Calculated properties

DFT (LDA) gives orthorhombic Mo1 Se4 Ta1 (space group #59) ((010) biaxial strain, ε = +3%) (remark: doubtful) an electronic density of states near the Fermi level (within about 0.4 eV) of 0.465 states/eV per atom. revPBE gives B1 HfN an electronic density of states near the Fermi level (within about 0.4 eV) of 0.287 states/eV per atom. r2SCAN+D3(BJ) predicts that hexagonal Al1 C2 Nb3 (space group #194) ((0001)-plane biaxial strain: +2%, cell clamped out of plane) has an electronic density of states near the Fermi level (within about 0.4 eV) of 0.324 states/eV per atom. DFT-PBEsol predicts that cubic Ni (space group #225) (spin-paired calculation) (remark: doubtful: the average over energy may be far from the value at the Fermi level itself, and can even change the other way) has an electronic density of states near the Fermi level (within about 0.4 eV) of 2.112 states/eV per atom. DFT-r2SCAN predicts that monoclinic As1 B2 N1 (space group #6) (shear strain of +1.5% between the [001] and [010] directions) has an electronic density of states near the Fermi level (within about 0.4 eV) of 0.111 states/eV per atom, an E$_{strain}$ of 1.100 meV/atom and a σ$_{shear}$ of 2.302 GPa. optB88-vdW predicts that WMo2ReS8 (space group Cm) (-4.5% uniaxial strain along [010], other dimensions held) has an electronic density of states near the Fermi level (within about 0.4 eV) of 0.204 states/eV per atom. DFT-PBE gives tetragonal O3 Pb1 V1 (space group #99) (spin-paired calculation) an electronic density of states near the Fermi level (within about 0.4 eV) of 0.359 states/eV per atom. TPSS predicts that HfTi3Nb2N6 (space group P4/mmm) has an electronic density of states near the Fermi level (within about 0.4 eV) of 0.424 states/eV per atom. MS2 predicts that trigonal Ni1 Pd5 Te6 (space group #164) has an electronic density of states near the Fermi level (within about 0.4 eV) of 0.557 states/eV per atom. optB88-vdW gives hexagonal B1 Co4 Y1 (space group #191) an electronic density of states near the Fermi level (within about 0.4 eV) of 1.178 states/eV per atom, a spin polarisation of the electronic states near the Fermi level of -47.42 % and a largest local spin magnetic moment μ$_{spin}$ of 1.513 μ_B. When it is measured, the ordered moment is 0.6 μB (powder, for Co, neutron diffraction). DFT-r2SCAN predicts that monoclinic C2 N4 Nb3 W3 (space group #8) ((001) biaxial strain, ε = +1.5%) has an electronic density of states near the Fermi level (within about 0.4 eV) of 0.156 states/eV per atom and an average of the two in-plane principal stresses (tension taken as positive) of 10.32 GPa. SCAN gives hexagonal Pt6 Si6 Zr1 (space group #191) (at p = 10 GPa) (remark: doubtful) an electronic density of states near the Fermi level (within about 0.4 eV) of 0.415 states/eV per atom. DFT-PBEsol predicts that trigonal Al4 C1 N3 Ti8 (space group #164) ((0001)-plane biaxial strain: +2%, cell clamped out of plane) has an electronic density of states near the Fermi level (within about 0.4 eV) of 0.462 states/eV per atom, an E$_{strain}$ of 11.71 meV/atom and an average of the two in-plane principal stresses (tension taken as positive) of 6.987 GPa. LAK predicts that TiTaO4 (space group Pmn21) (-2% biaxial strain in the (100) plane) has an electronic density of states near the Fermi level (within about 0.4 eV) of 0.367 states/eV per atom, a spin polarisation of the electronic states near the Fermi level of 46.29 % and a largest local spin magnetic moment μ$_{spin}$ of 0.508 μ_B. DFT-PBEsol predicts that hexagonal Co3 Rh1 (space group #187) (uniaxial strain ∥ [0001]: +3.6%) has an electronic density of states near the Fermi level (within about 0.4 eV) of 1.167 states/eV per atom, a largest local spin magnetic moment μ$_{spin}$ of 1.645 μ_B, an E$_{strain}$ of 16.06 meV/atom and an applied uniaxial stress (σ > 0 for tension) of 12.66 GPa. DFT-PBE gives Mo5Si3 (space group P63/mcm) (remark: doubtful: the average over energy may be far from the value at the Fermi level itself, and can even change the other way) an electronic density of states near the Fermi level (within about 0.4 eV) of 0.829 states/eV per atom. DFT-r2SCAN predicts that trigonal ordered SnS$_{0.5}$Se$_{1.5}$ (space group #164) (keeping the W$_2$SSe$_3$ lattice) (remark: doubtful) has an electronic density of states near the Fermi level (within about 0.4 eV) of 0.564 states/eV per atom. DFT-PBEsol predicts that rhombohedral Co1 Ni2 Ru2 Si10 (space group #160) (at p = 8 GPa) has an electronic density of states near the Fermi level (within about 0.4 eV) of 0.317 states/eV per atom. TPSS predicts that Pb3HfNb2O9 (space group Cmmm) has an electronic density of states near the Fermi level (within about 0.4 eV) of 0.294 states/eV per atom. DFT-PBEsol predicts that Ru2IrAg (space group Pmm2) (+1% biaxial strain in the (001) plane) has an electronic density of states near the Fermi level (within about 0.4 eV) of 1.148 states/eV per atom, an E$_{strain}$ of 3.901 meV/atom and an average of the two in-plane principal stresses (tension taken as positive) of 4.213 GPa. DFT-PBE predicts that tetragonal Ba1 Mn1 Zn2 (space group #123) (alternating spin-up and spin-down (110) planes) has an electronic density of states near the Fermi level (within about 0.4 eV) of 0.899 states/eV per atom, a largest local spin magnetic moment μ$_{spin}$ of 3.621 μ_B and an energy relative to the FM-initialized state of 151.2 meV per Mn atom. DFT-r2SCAN predicts that orthorhombic Al3 Co1 Cu1 Ni1 (space group #63) (at p = 6 GPa) has an electronic density of states near the Fermi level (within about 0.4 eV) of 0.450 states/eV per atom. DFT-PBE predicts that cubic Fe2 K1 S6 (space group #227) (at p = 8 GPa) (remark: not the ground state) has an electronic density of states near the Fermi level (within about 0.4 eV) of 0.750 states/eV per atom, a spin polarisation of the electronic states near the Fermi level of -23.69 % and a largest local spin magnetic moment μ$_{spin}$ of 1.257 μ_B. DFT (LDA) gives tetragonal Co1 Ni1 Si4 (space group #141) an electronic density of states near the Fermi level (within about 0.4 eV) of 0.191 states/eV per atom.